DFT results

MACE-MPA-0 (machine-learned potential) gives La6Li6BiSb7 (R3) a GH of 26.86 GPa, an E_VRH of 65.35 GPa, a Γ-point frequency of the computational cell's topmost phonon branch of 393.1 cm⁻¹, an enthalpy of mixing ΔH_mix from the I-43d end members La3Li3Bi4 and La3Li3Sb4 of 0.693 meV/atom, a Voigt-Reuss-Hill Poisson ratio ν_VRH of 0.216 and an aggregate compressional wave velocity VP of 3.461 km/s.

HSE06 gives ordered LiAl0.5Ga0.5Se2 (P-42m) an enthalpy of mixing ΔH_mix from the P-4m2 end members LiGaSe2 and LiAlSe2 of 0.585 meV/atom.

HSE06 predicts that a substitutional potassium impurity at the strontium site (K_Sr) (14-fold site) in Mg2 Sr3 (P4/mbm) (1/24 substitution) has a substitution energy of 0.49 eV.

MS2 gives a neutral Cd-on-Yb antisite in YbCu4Cd (F-43m) (24-atom cell, from the pure elements) (remark: doubtful: it includes the strain energy of another functional's geometry) a formation energy E_f of 1.57 eV.

HSE06 predicts that a neutral Cd vacancy in Cd2HgZnSe4 (P-4m2) (32-atom cell) has a calculated energy of the lowest unoccupied state relative to the highest occupied state of 0.000 eV.

r2SCAN+D3(BJ) predicts that KLaS2 (R-3m) has a volume per atom of 28.6 Å³ per atom. Experiment gives it a volume of 28.79 Å³/atom (300 K, diffraction).

TASK predicts that a substitutional arsenic impurity at the selenium site (As_Se) in Be1 Mg1 Se2 (I-42d) (1/16 substitution) has a net spin magnetic moment per cell of 0.994 μ_B and a largest on-site spin moment of 0.365 μ_B.

PBEsol gives TaMn (Pm-3m) a volume per atom of 13.9 Å³ per atom.

HSEsol predicts that Mg1 O6 V2 Zr1 (R3) has a calculated energy of the lowest unoccupied state relative to the highest occupied state of 2.049 eV and a largest on-site spin moment of 1.657 μ_B.

PBEsol predicts that a substitutional gadolinium impurity at the barium site (Gd_Ba) in Ruddlesden-Popper Ba2ZrO4 (1/10 substitution) has a cell parameter a of 4.178 Å, a unit-cell edge length c of 13.11 Å, an avg. dopant–NN distance (9 neighbors) of 2.707 Å and a relative variation of the volume per atom of -1.362 %.

PBEsol+DMFT predicts that the (10-10) face of Al1 Fe3 (P63/mmc) (thickness t = 8.8 Å) has a largest persistent d-electron local moment in the paramagnet of 2.267 μ_B and an instantaneous d-shell moment (maximum over sites) of 2.583 μ_B.

PBEsol gives the (001) face of Ag1 Dy1 Te2 (P-421m) (thickness t = 4.7 Å) a workfunction of 5.60 eV.

rMS-RPBEl predicts that a two-dimensional (2D) nanosheet of Sn1 Te4 Zr1 (P2/m) (1L nanosheet) (remark: doubtful: it includes the strain energy of another functional's geometry) has a ΔEf of -0.51 eV/atom.

PBEsol gives the (001) face of As1 Sc4 Se4 (I4/m) (thickness t = 10.8 Å) a surface energy σ of 0.44 J m⁻².

PBEsol predicts that a two-dimensional (2D) nanosheet of Hf1 S2 has an electron affinity χ of 5.21 eV.

LDA gives Ag1 Al3 Ni2 (P3m1) (remark: doubtful: it includes the strain energy of another functional's geometry) a ΔEf of -0.20 eV/atom.